First-principles data

We ran PBE+D3(BJ) on Hf3ReS4Se4 (P3m1) (at 4 GPa) and found that its cell volume per atom is 20.0 A^3/atom.
We ran rigid-ion Morse (force field) on BaSr2Ti3O9 (P-3m1, No. 164) and found that its cell volume per atom is 12.3 A^3/atom.
When CuGaO2 (R3m, No. 160) (+1% uniaxial strain parallel to [1-100]) is calculated with MACE-MPA-0 (machine-learned potential), the cell volume per atom is 12.6 A^3/atom. Experiment gives unstrained CuGaO2 (R-3m) a volume of 11.32 Å³/atom (diffraction).
When FeNi2 (Cmmm) is calculated with LDA, the cell volume per atom is 10.3 A^3/atom.
When Li2GaAlGe2 (P-4m2, No. 115) is calculated with PBE, the cell volume per atom is 18.4 A^3/atom.
When InGaPSb (Pmm2, No. 25) ((010)-plane biaxial strain: -0.8%) is calculated with PET-MAD-S 1.6 (machine-learned potential), the cell volume per atom is 26.8 A^3/atom.
When LaCrGe3 (P63/mmc, No. 194) (+1.5% uniaxial strain parallel to [11-20]) is calculated with PBE, the cell volume per atom is 19.4 A^3/atom. As measured, unstrained LaCrGe3 (P63/mmc) has a volume of 19.20 Å³/atom (295 K, diffraction).
We ran PBE on ZnFeNiO4 (Imma, No. 74) ((100)-plane biaxial strain: -0.5%) and found that its cell volume per atom is 10.0 A^3/atom.
We ran PET-MAD-S 1.6 (machine-learned potential) on CdZnSe2 (R-3m, No. 166) and found that its cell volume per atom is 20.8 A^3/atom.
When Mg2Cd3Zn3O8 (P3m1, No. 156) ((11-20)-plane biaxial strain: +2.4%) is calculated with PBEsol, the cell volume per atom is 13.7 A^3/atom.
We ran PBEsol on Cu2ZnHfSe4 (I-4, No. 82) and found that its cell volume per atom is 22.4 A^3/atom.
We ran PBE+D3(BJ) on ZrSn3Se8 (P-3m1, No. 164) and found that its cell volume per atom is 25.2 A^3/atom.
We ran PET-MAD-S 1.6+D3(BJ) (machine-learned potential) on half-Heusler YPtBi (-1% uniaxial strain parallel to [111]) and found that its cell volume per atom is 24.5 A^3/atom.
We ran PBEsol on Co2GeSi (P21, No. 4) and found that its cell volume per atom is 11.2 A^3/atom.
We ran LDA on Sn2PbSi (R3m, No. 160) and found that its cell volume per atom is 31.1 A^3/atom.
When Hf2TiO6 (I4/mmm, No. 139) (under 8 GPa pressure) is calculated with PBEsol, the cell volume per atom is 9.9 A^3/atom.
When ZrTiSi2 (P21/m) (+2% biaxial strain in the (100) plane) is calculated with PBE, the cell volume per atom is 17.0 A^3/atom.
We ran PET-MAD-S 1.6 (machine-learned potential) on AlGaPAs (Pmc21, No. 26) and found that its cell volume per atom is 21.6 A^3/atom.
When K4CaNi3F12 (Cmmm, No. 65) is calculated with PBE+U, the cell volume per atom is 14.5 A^3/atom.
We ran LDA on MgBi2HfO6 (R3, No. 146) and found that its cell volume per atom is 12.9 A^3/atom.
We ran rigid-ion Morse (force field) on orthorhombic CaTiO3 and found that its cell volume per atom is 11.2 A^3/atom. When it is measured, the volume is 11.17 Å³/atom (298 K, diffraction).
When Sr2HfTiO6 (Amm2, No. 38) (-4.5% uniaxial strain parallel to [010]) is calculated with PBEsol, the cell volume per atom is 12.7 A^3/atom.
When SnWSe4 (P2/m) is calculated with vdW-DF-cx, the cell volume per atom is 24.1 A^3/atom.
When InGaAlSb3 (P3m1) is calculated with r2SCAN, the cell volume per atom is 31.2 A^3/atom.